## Ba2HfS4 (I4/mmm)
DFT-PBE results
lattice constant a: 4.964 Å
lattice constant c: 15.78 Å
density: 4.965 g/cm³
mean distance to the nearest neighbour: 2.678 Å
longest distance from Ba to its first shell of neighbours: 3.525 Å
measured: a = 4.834, c = 15.842 Å (powder X-ray diffraction)

## BaZrTe₆ (Amm2), -3% biaxial strain parallel to (001)
PBE+D3(BJ) results
lattice constant a: 4.182 Å
lattice constant b: 4.196 Å
lattice constant c: 26.43 Å
density: 7.117 g/cm³
mean distance to the nearest neighbour: 3.034 Å
shortest distance from Zr to its first shell of neighbours: 2.966 Å

## Co4GeSi3 (R3), -0.5% biaxial strain in the (0001) plane
DFT-r2SCAN results
lattice constant a: 6.223 Å
lattice constant c: 7.744 Å
density: 7.532 g/cm³
mean distance to the nearest neighbour: 2.306 Å
shortest distance from Co to its first shell of neighbours: 2.292 Å
longest distance from Co to its first shell of neighbours: 2.756 Å

## CsKSe (F-43m)
DFT-PBEsol results
lattice constant a: 8.020 Å
density: 3.232 g/cm³
mean distance to the nearest neighbour: 3.473 Å

## BST50 (BaSrTi₂O₆) (Cm), +1.6% biaxial strain parallel to (010)
DFT-PBEsol results
lattice constant a: 5.683 Å
lattice constant b: 5.542 Å
lattice constant c: 8.017 Å
density: 5.481 g/cm³
mean distance to the nearest neighbour: 2.047 Å
shortest distance from Ba to its first shell of neighbours: 2.774 Å

## Pb₆SeTe₅ (C2/m)
DFT-PBE results
lattice constant a: 23.88 Å
lattice constant b: 4.601 Å
lattice constant c: 7.961 Å
density: 7.889 g/cm³
mean distance to the nearest neighbour: 3.219 Å
β of the conventional cell: 109.4 °

## MnB₁₂CAs (Ima2)
DFT-PBE results
lattice constant a: 5.841 Å
lattice constant b: 8.274 Å
lattice constant c: 10.34 Å

## HfNbN₂ (P6̄m2)
DFT-PBE results
lattice constant a: 3.050 Å
lattice constant c: 5.560 Å
density: 11.10 g/cm³
mean distance to the nearest neighbour: 2.229 Å

## KLaSn₂O₆ (Amm2), P = 4 GPa
DFT-PBE results
lattice constant a: 8.199 Å
lattice constant b: 5.742 Å
lattice constant c: 5.742 Å
density: 6.283 g/cm³
mean distance to the nearest neighbour: 2.191 Å
mean distance from the Sn site to its 6 nearest neighbours: 2.052 Å

## FeNiB (Ima2), +3.6% biaxial strain in the (001) plane
DFT-PBEsol results
lattice constant a: 4.337 Å
lattice constant b: 5.168 Å
lattice constant c: 4.803 Å
density: 7.732 g/cm³
mean distance to the nearest neighbour: 2.122 Å
shortest distance from Fe to its first shell of neighbours: 2.137 Å

## PtPdNi₂Si₄ (Pm), +2% biaxial strain parallel to (100)
DFT-PBE results
lattice constant a: 5.325 Å
lattice constant b: 3.518 Å
lattice constant c: 5.994 Å
density: 7.858 g/cm³
mean distance to the nearest neighbour: 2.359 Å
shortest distance from Pt to its first shell of neighbours: 2.412 Å

## NdMn₂Si₂ (I4/mmm), uniaxial [001] strain of +1%
DFT-PBEsol results
lattice constant a: 3.862 Å
lattice constant c: 10.56 Å
density: 6.545 g/cm³
mean distance to the nearest neighbour: 2.483 Å
shortest distance from Mn to its first shell of neighbours: 2.347 Å
longest distance from Mn to its first shell of neighbours: 2.347 Å
measured: unstrained NdMn2Si2 (I4/mmm): a = 4.008 Å (X-ray diffraction)

## InGaP2 (R3m), +2% biaxial strain in the (0001) plane
DFT-PBE results
lattice constant a: 4.134 Å
lattice constant c: 39.51 Å
density: 4.201 g/cm³
mean distance to the nearest neighbour: 2.462 Å
shortest distance from In to its first shell of neighbours: 2.551 Å
longest distance from In to its first shell of neighbours: 2.580 Å

## MgZn₂S₂Se (P3m1)
DFT-PBE results
lattice constant a: 3.969 Å
lattice constant c: 19.59 Å
density: 3.705 g/cm³
mean distance to the nearest neighbour: 2.405 Å

## Mg₅Zn (P2/m)
DFT-PBEsol results
lattice constant a: 5.326 Å
lattice constant b: 3.131 Å
lattice constant c: 14.96 Å
density: 2.489 g/cm³
mean distance to the nearest neighbour: 2.921 Å
β of the conventional cell: 91.93 °

## FeCo4O5 (P-1)
PBE+U results
lattice constant a: 3.029 Å
lattice constant b: 3.040 Å
lattice constant c: 12.56 Å

## Ge₂InSbTe₅ (P3m1)
rev-vdW-DF2 results
lattice constant a: 4.244 Å
lattice constant c: 17.17 Å
density: 6.321 g/cm³
mean distance to the nearest neighbour: 2.932 Å
measured: Ge2InSbTe5 (trigonal, P-3m1): density = 6.4356 g/cm³ (X-ray density from lattice parameters)

## MoReS₄ (P3̄m1), P = 6 GPa
PBE+D3(BJ) results
lattice constant a: 3.079 Å
lattice constant c: 22.85 Å
density: 7.264 g/cm³
mean distance to the nearest neighbour: 2.380 Å
shortest distance from Mo to its first shell of neighbours: 2.378 Å
longest distance from Mo to its first shell of neighbours: 2.378 Å

## Co5Pd3 (P-6m2)
DFT-PBE results
lattice constant a: 2.639 Å
lattice constant c: 16.88 Å
density: 10.01 g/cm³
mean distance to the nearest neighbour: 2.524 Å
shortest distance from Co to its first shell of neighbours: 2.456 Å
longest distance from Co to its first shell of neighbours: 2.639 Å

## wurtz-stannite AgCd₂GaS₄
DFT-PBEsol results
lattice constant a: 8.066 Å
lattice constant b: 6.888 Å
lattice constant c: 6.580 Å
density: 4.822 g/cm³
mean distance to the nearest neighbour: 2.368 Å
measured: a = 8.139, b = 6.939, c = 6.601 Å (on the paper's own axes), density = 4.7557 g/cm³ (orthorhombic, X-ray density)

## In₄Te₂SeS (Fmm2), -1% biaxial strain parallel to (010)
DFT-PBEsol results
lattice constant a: 6.812 Å
lattice constant b: 11.46 Å
lattice constant c: 11.38 Å
density: 6.175 g/cm³
mean distance to the nearest neighbour: 2.811 Å
shortest distance from Se to its first shell of neighbours: 2.633 Å

## Ga₆N₅P (P3m1), +3% biaxial strain parallel to (0001)
DFT-PBEsol results
lattice constant a: 3.371 Å
lattice constant c: 16.05 Å
density: 5.457 g/cm³
mean distance to the nearest neighbour: 1.986 Å
shortest distance from Ga to its first shell of neighbours: 1.948 Å
longest distance from Ga to its first shell of neighbours: 2.028 Å

## Na₂PtO₂ (Immm)
DFT-PBE results
lattice constant a: 3.175 Å
lattice constant b: 4.642 Å
lattice constant c: 9.582 Å
density: 6.422 g/cm³
mean distance to the nearest neighbour: 2.181 Å
shortest distance from O to its first shell of neighbours: 2.069 Å
measured: a = 3.119, b = 4.585, c = 9.588 Å (diffraction, on the paper's own axes)

## ZrAl (P4/mmm), uniaxial [001] strain of +0.8%
DFT-r2SCAN results
lattice constant a: 3.030 Å
lattice constant c: 4.198 Å
density: 5.094 g/cm³
mean distance to the nearest neighbour: 2.999 Å
shortest distance from Zr to its first shell of neighbours: 2.999 Å
longest distance from Zr to its first shell of neighbours: 3.030 Å
measured: unstrained ZrAl (Cmcm): density = 5.022 g/cm³ (X-ray density)